Computed values

GGA-PBE run on wurtzite MgS (space group P63mc) (remark: without LO-TO splitting) finished: highest Γ-point phonon frequency = 328 1/cm; vs measured: MgS (Fm-3m): highest zone-centre phonon = 240 cm⁻¹ (infrared spectroscopy)
GGA-PBEsol run on CoPt (space group Pm-3m) finished: a = 2.967 angstrom, mass density = 16.15 g/cc, average distance from each atom to its closest neighbor = 2.570 angstrom; vs measured: CoPt (phase not stated): density = 15.7 g/cm³ (X-ray density)
SevenNet-l3i5 (machine-learned potential) run on B1 MgO finished: total energy with respect to the R-3m structure = -53.35 meV/atom
GW (G₀W₀@PBE) run on tetragonal BaO2 (space group I4/mmm) finished: theoretical band-gap energy = 3.92 eV
DFT-LDA run on Ti2SiV (space group P4/mmm) finished: density of states within about 0.2 eV of the Fermi energy = 1.051 states/eV per atom
PBE+D3(BJ) run on ordered NbS1.75Se0.25 (space group Cm) finished: mass density = 4.900 g/cc, average distance from each atom to its closest neighbor = 2.472 angstrom, a = 24.62 angstrom, cell parameter along the b axis = 3.318 angstrom, c-axis length = 5.747 angstrom, interaxial angle β in the conventional cell = 103.0 °
GGA-PBEsol run on RuCo2Si6 (space group Immm) (remark: doubtful: it includes the strain energy of another functional's geometry) finished: ΔHf = -0.48 eV atom⁻¹
HSE run on SrPbTiSnO6 (space group P4mm) finished: theoretical band-gap energy = 3.24 eV
r²SCAN+D3(BJ) run on chalcopyrite LiInTe2 finished: stiffness matrix element C33 = 40.81 GPa, stiffness matrix element C44 = 17.52 GPa, isotropic Poisson ratio (VRH) = 0.315, vL (polycrystal) = 3.024 km/s, aggregate shear-wave velocity VS = 1.572 km/s, θD from elastic constants = 164.1 K
GGA-PBEsol run on Sr3O2S (space group P-3m1) finished: atomic volume = 19.8 A^3/atom
GGA-PBEsol run on TaVS5 (space group I4mm) finished: density of states within about 0.2 eV of the Fermi energy = 0.579 states/eV per atom
rev-vdW-DF2 run on Al4Se3 (space group R-3m) finished: ΔHf = -0.38 eV atom⁻¹
HSE run on In2PCl (space group P-6m2) finished: theoretical Eg^dir = 1.208 eV
HSE run on zinc-blende GaN finished: theoretical band-gap energy = 2.77 eV; vs measured: band gap = 3.3 eV (zincblende, extrapolated to 0 K)
r²SCAN run on rorisite (CaFCl) (space group P4/nmm), +1.2% biaxial strain in the (100) plane finished: average electron effective mass = 0.66 m_0
PET-MAD-S 1.6 (machine-learned potential) run on NaInF4 (space group R-3m) finished: bulk modulus B = 69 GPa
SCAN run on SiPb (space group Pm-3m) (remark: doubtful) finished: average vF = 13.00 10⁵ m/s, total energy with respect to the I-4m2 structure = 114.4 meV/atom
GGA-PBE run on VS2, nanosheet, +1.5% uniaxial strain along the shortest lattice vector, other dimensions fixed finished: ionization potential (IP) = 5.85 eV
PW91 run on HfSe2, nanosheet finished: average electron effective mass = 0.34 m_0
GGA-PBEsol run on hcp Ag, biaxially strained by -1.2% in the (10-10) plane finished: density of states within about 0.2 eV of the Fermi energy = 0.285 states/eV per atom, average vF = 12.97 10⁵ m/s, energy relative to the unstrained structure = 2.585 meV/atom, average in-plane stress (tensile positive) = -2.081 GPa
GGA-PBEsol run on BaNbMnSb2 (space group I-4m2), in the unit cell of BaNbMnAs2 finished: average distance from each atom to its closest neighbor = 2.770 angstrom, average distance from the Sb site to its 4 nearest neighbors = 2.641 angstrom
EAM (force field) run on PtNi5Al2 (space group R-3m) finished: bulk modulus B = 142 GPa
r²SCAN run on RbAg2FeO3 (space group Pnma) finished: max. atomic spin moment ms = 3.870 μ_B
r²SCAN+D4 run on L10 AgAu, uniaxial [100] strain of +2% finished: density of states within about 0.2 eV of the Fermi energy = 0.273 states/eV per atom, average vF = 13.08 10⁵ m/s
rev-vdW-DF2 run on Hf2TiSe4Te2 (space group P3m1), in the unit cell of Hf2ZrSe4Te2 finished: density of states within about 0.2 eV of the Fermi energy = 0.335 states/eV per atom
DFT-LDA run on ordered CdS0.4Se0.4Te0.2 (space group Imm2) (remark: doubtful) finished: directionally averaged hole effective mass (harmonic mean) = 0.434 m_0
PET-OMat-S (machine-learned potential) run on InAu2Sb3 (space group P3m1) finished: ΔHf = 0.01 eV atom⁻¹
CHGNet 0.3.0 (machine-learned potential) run on cubic perovskite CsPbF3 finished: atomic volume = 23.7 A^3/atom; vs measured: volume = 21.77 Å³/atom (diffraction)
PET-OMAD-S (machine-learned potential) run on YTlBr4 (space group Cmmm), uniaxial [001] strain of +0.75% finished: atomic volume = 37.6 A^3/atom
rev-vdW-DF2 run on SnGe3Se4 (space group Pm), +0.75% biaxial strain in the (001) plane finished: directionally averaged hole effective mass (harmonic mean) = 0.407 m_0, energy relative to the unstrained structure = 0.659 meV/atom, average in-plane stress (tensile positive) = 0.650 GPa
GGA-PBEsol run on SrAl2GeO6 (space group P4/mmm), at 2 GPa finished: density of states within about 0.2 eV of the Fermi energy = 0.677 states/eV per atom
GGA-PBE run on ordered Sn0.5Ge0.5 (space group Imm2) finished: atomic volume = 29.8 A^3/atom